Within HSE06, VCuAl in I4mm is found to have a calculated bandgap energy of 0.00 eV. Within PET-OMat-S (machine-learned potential), Hg<sub>2</sub>Mg<sub>3</sub>S<sub>4</sub>Se in R3m is found to have a bulk modulus B<sub>0</sub> of 51 GPa. palladium dioxide in P-3m1 was studied in SCAN+rVV10, where its electron band mass equals 0.72 m_e. Ag3AuTeSe in R3 (-0.8% biaxial strain in the (0001) plane) was studied in HSE06, where its lowest optical-branch frequency at the BZ center (negative for an imaginary mode) equals 44.99 1/cm. BeZn<sub>3</sub>Te<sub>4</sub> in P-43m was studied in r²SCAN+rVV10+SOC, where its calculated smallest direct gap equals 2.009 eV. Within PBEsol, SnPbScI<sub>7</sub> in Cm is found to have a bulk modulus B<sub>0</sub> of 13 GPa. Within r2SCAN, SrLa2S2F4 in I4/mmm (-0.5% biaxial strain in the (001) plane) is found to have a volume of 18.0 Å3/atom. Within r2SCAN, CdPbTe<sub>2</sub> in R3m is found to have a volume of 40.7 Å3/atom. Within PET-OMat-S (machine-learned potential), Li<sub>2</sub>CoSnS<sub>4</sub> in I-42m is found to have a lowest optical-branch frequency at the BZ center (negative for an imaginary mode) of 102.4 1/cm. Within HSEsol, Fe<sub>7</sub>Pt in Im-3m is found to have a magnetic moment per atom of 2.59 Bohr magnetons per atom. V<sub>5</sub>Pd in Cmmm was studied in PBEsol, where its lowest optical-branch frequency at the BZ center (negative for an imaginary mode) equals 141.3 1/cm, its e-ph coupling constant equals 0.455 and its electronic mean free path ℓ at 300 K equals 4.258 nm. Within r²SCAN-L, MgZn<sub>2</sub>Se<sub>3</sub> in Cmc2<sub>1</sub> (using the MgZn<sub>2</sub>S<sub>3</sub> cell parameters) is found to have a calculated bandgap energy of 2.91 eV. KSrHgAs in F-43m was studied in r2SCAN, where its lowest optical-branch frequency at the BZ center (negative for an imaginary mode) equals 57.88 1/cm, its average lattice thermal conductivity at 300 K equals 0.615 W/mK and its orientation-averaged phonon thermal conductivity at 300 K for isotopically pure material equals 0.616 W/mK. Within HSEsol, GeSnO4 in Cmmm is found to have a calculated smallest direct gap of 2.822 eV. Sc<sub>6</sub>AlN<sub>7</sub> in Immm was studied in HSE06, where its a-axis length equals 3.127 angstrom, its lattice parameter b equals 4.460 angstrom, its c-axis lattice parameter equals 21.89 angstrom, its ρ equals 4.295 g/cc, its mean nearest-neighbor separation equals 2.192 angstrom and its minimum first-shell distance around N equals 2.124 angstrom. Within PET-OMat-S (machine-learned potential), CaMg<sub>3</sub>Te<sub>4</sub> in P-43m is found to have an E<sub>form</sub> of -0.99 eV atom⁻¹. Within BLYP, Mg3Zn2S3Se2 in Cm is found to have a Zn<sub>5</sub>S<sub>3</sub>Se<sub>2</sub>–Mg<sub>5</sub>S<sub>3</sub>Se<sub>2</sub> mixing energy (Cm endmembers as reference) of 13.65 meV per atom. Within r2SCAN, Pt<sub>2</sub>CdZn in Pmmm is found to have a volume of 15.7 Å3/atom. As measured, Pt2CdZn (P4/mmm) has a volume of 15.22 Å³/atom (diffraction). Within r²SCAN+SOC, LaRh<sub>3</sub>Ga<sub>2</sub> in P6/mmm is found to have an E<sub>form</sub> of -0.87 eV atom⁻¹. Within PBEsol+DMFT, HfVSe<sub>2</sub>Te<sub>2</sub> in P2/m (using the HfZrSe<sub>2</sub>Te<sub>2</sub> cell parameters) is found to have a maximum PM-phase persistent d-shell moment of 1.543 μ_B, a max. d-shell μ<sub>inst</sub> of 2.258 μ_B and a QP mass enhancement of 2.781. Ba2NbSnO6 in P4/mmm was studied in r2SCAN, where its bulk modulus B<sub>0</sub> equals 102 GPa. TaBSe in R-3m was studied in rVV10, where its lowest optical-branch frequency at the BZ center (negative for an imaginary mode) equals 88.74 1/cm. Ba<sub>2</sub>Ni<sub>2</sub>In in R-3m (pressurized to 1 GPa) was studied in r2SCAN, where its lowest optical-branch frequency at the BZ center (negative for an imaginary mode) equals 31.59 1/cm. GeSnS<sub>2</sub>Se<sub>2</sub> in Pm was studied in r²SCAN+rVV10, where its lowest optical-branch frequency at the BZ center (negative for an imaginary mode) equals 80.61 1/cm. CaCdGe in P4/nmm was studied in PBEsol, where its C33 equals 100.7 GPa, its C44 equals 31.09 GPa, its Poisson's ratio ν<sub>H</sub> in the Hill approximation equals 0.248, its longitudinal sound velocity v<sub>l</sub> (polycrystalline) equals 4.248 km s⁻¹, its polycrystalline transverse sound velocity equals 2.459 km s⁻¹ and its Debye temperature from elastic wave velocities equals 285.8 K. Within GFN1-xTB (tight binding), A15 tungsten (biaxial ε<sub>∥</sub> = +1.2%, (110) plane) is found to have a volume of 17.9 Å3/atom. In experiments on unstrained W (Pm-3n), the volume is 16.42 Å³/atom (diffraction). Within r2SCAN, CuAl3P2Se2 in P-4m2 (+2% biaxial strain in the (001) plane, other dimensions held) is found to have a mean nearest-neighbor separation of 2.416 angstrom, a minimum first-shell distance around P of 2.400 angstrom and a longest P–neighbour distance in the first coordination sphere of 2.408 angstrom. ZrAuZnSn in Pmmm was studied in PBEsol, where its lowest optical-branch frequency at the BZ center (negative for an imaginary mode) equals 53.95 1/cm, its e-ph coupling constant equals 0.373 and its electronic mean free path ℓ at 300 K equals 8.876 nm. wurtzite BP in P63mc (+2.25% biaxial strain in the (11-20) plane, other dimensions held) was studied in r2SCAN (remark: without LO-TO splitting), where its highest Γ-point phonon frequency equals 794 1/cm. Measurements on unstrained BP (zinc blende, F-43m) find a highest zone-centre phonon of 794 cm⁻¹ (300 K, Raman scattering). Within PBEsol, CuPtF6 in R-3 is found to have a volume of 12.3 Å3/atom. Measurements on CuPtF6 (P-1) find a volume of 12.28 Å³/atom (diffraction). Within PBEsol0+SOC, K2AgIrH6 in P-3m1 is found to have a volume of 14.9 Å3/atom. Within rVV10, Ga<sub>4</sub>Te<sub>3</sub>Se in P3m1 is found to have a Hill shear modulus of 14.72 GPa, a Hill-averaged Young's modulus of 37.44 GPa, a C11 of 68.57 GPa, a C12 of 19.09 GPa, a C13 of 11.91 GPa and a C33 of 36.54 GPa.